Calculated properties

| formula | symmetry | system | functional | volume [Å³ per atom] | experimental value |
|---|---|---|---|---|---|
| AlN3ScY | P3m1 | - | PET-MAD-S 1.6+D3(BJ) (machine-learned potential) | 11.2 | - |
| GeSSe | Pc | - | PBEsol | 25.1 | - |
| VMoCo2Si2 | Pmn21 | -0.75% biaxial strain in the (001) plane | PBEsol | 11.9 | - |
| zinc-blende InP | F-43m | (001)-plane biaxial strain: +2% | PET-OMat-S (machine-learned potential) | 26.9 | unstrained InP (F-43m): volume = 25.41 Å³/atom (diffraction) |
| beta-N4Si3 | - | - | PBEsol | 10.5 | volume = 10.39 Å³/atom (150 K, diffraction) |
| AlBiO4 | I-4 | - | PBEsol | 19.5 | - |
| C5Si4Ti | R3m | (0001)-plane biaxial strain: -2% | PET-MAD-S 1.6+D3(BJ) (machine-learned potential) | 10.4 | - |
| KS2Sb | R-3m | - | LDA | 24.8 | - |